Computed values

t-HfO2(100), 5.3 Å thick
functional: DFT-PBEsol
remark: doubtful: the cell's symmetry or starting geometry may have kept it from a lower structure
theoretical smallest direct gap: 2.530 eV
observed: bulk HfO2 (phase not stated): smallest direct gap 5.9 eV

Ga4BP4Sb(11-20) in No. 160, 7.6 Å thick
functional: hybrid DFT (HSE06)
theoretical smallest direct gap: 1.197 eV

SiSe in No. 36, nanosheet, N = 3 layers
functional: HISS
theoretical smallest direct gap: 1.394 eV
hole mass (harmonic mean over directions): 0.848 m_e

La2Ni2O5 in No. 84
functional: hybrid DFT (HSE06)
theoretical smallest direct gap: 3.352 eV

KBr3(001) in No. 2, 7.0 Å thick
functional: N12-SX
theoretical smallest direct gap: 3.344 eV

Cs2Cd2SnTe4 in C2/m
functional: DFT (r2SCAN)
theoretical smallest direct gap: 1.466 eV

KAuCl2 in C2/m, (100) surface, 4.1 Å film
functional: DFT-PBEsol
theoretical smallest direct gap: 4.071 eV

Cd4AsSe2I(100) in No. 121, 12.4 Å thick
functional: DFT (LDA)
theoretical smallest direct gap: 0.917 eV

SrTiN2 in P4/nmm
functional: HSE12+SOC
theoretical smallest direct gap: 2.364 eV
observed: band gap 1.63 eV (polycrystal, optical absorption edge)

ordered Mg0.4Zn0.6S0.8Se0.2 in No. 119
functional: HSE12
theoretical smallest direct gap: 3.837 eV

Sr2Cu2ZnO2Se2 in I4/mmm
functional: DFT (r2SCAN)
theoretical smallest direct gap: 1.149 eV
observed: band gap 2.16 eV (powder, diffuse reflectance)

HfSeTe in No. 8, nanosheet, N = 2 layers
functional: HSE06+D3(BJ)
theoretical smallest direct gap: 0.407 eV

ordered Ga0.5Al0.5N(010) in No. 33, 15.7 Å thick
functional: TASK
theoretical smallest direct gap: 4.029 eV

Na2CdSnS4(100) in No. 82, 16.1 Å thick
functional: sX-LDA
theoretical smallest direct gap: 2.452 eV

Cd2HgSSe2(11-20) in No. 156, 8.5 Å thick
functional: r2SCAN+SOC
theoretical smallest direct gap: 1.448 eV

ScInGa2N4 in C2/m
functional: HSE03
theoretical smallest direct gap: 2.903 eV

Cd3Zn3S4Se2(100) in No. 5, 12.1 Å thick
functional: r2SCAN+SOC
theoretical smallest direct gap: 2.117 eV

Hf2N2Se(100) in No. 71, 12.4 Å thick
functional: hybrid DFT (HSE06)
theoretical smallest direct gap: 1.395 eV

Cs2TiF6 in Fm-3m
functional: r2SCAN+D3(BJ)-ATM+SOC
theoretical smallest direct gap: 5.688 eV

SrTaF7 in P21/m, (010) surface, 14.4 Å film
functional: hybrid DFT (HSE06)
theoretical smallest direct gap: 7.608 eV

In2AlAs3 in No. 5
functional: SOGGA
theoretical smallest direct gap: 0.300 eV

SrBe2PAs(100) in No. 107, 3.7 Å thick
functional: DFT (LDA)
remark: doubtful: the cells may differ in a second way, such as a distortion that only some of them made, so their differences needn't come from the stated change
theoretical smallest direct gap: 1.391 eV

TaS2H in No. 160
functional: HSE12
theoretical smallest direct gap: 3.273 eV

ordered Mg0.5Zn0.5S in No. 26
functional: mBEEF
theoretical smallest direct gap: 3.628 eV

SrCaGe(100) in No. 129, 12.2 Å thick
functional: GW (G₀W₀@r2SCAN)
theoretical smallest direct gap: 0.718 eV

CdO, (110)-oriented film, thickness of about 11 Å, with substitution of the outermost Cd by Zn
functional: DFT (r2SCAN)
theoretical smallest direct gap: 1.231 eV

YAgS2(100) in No. 5, 10.0 Å thick
functional: hybrid DFT (HSE06)
theoretical smallest direct gap: 2.947 eV

Ag2HgGeSe4(100) in No. 121, 5.9 Å thick
functional: HISS+SOC
theoretical smallest direct gap: 2.262 eV

InRhO3 perovskite(100), 8.1 Å thick
functional: HISS
theoretical smallest direct gap: 2.724 eV

Cs2Zn2STe2(110) in No. 12, 4.1 Å thick
functional: HISS+SOC
theoretical smallest direct gap: 3.543 eV

ordered AlP0.5As0.5(11-20) in No. 187, 9.1 Å thick
functional: DFT-PBEsol
theoretical smallest direct gap: 0.983 eV

ordered In0.4Ga0.6As0.2Sb0.8(010) in No. 44, 4.4 Å thick
functional: HISS
theoretical smallest direct gap: 1.275 eV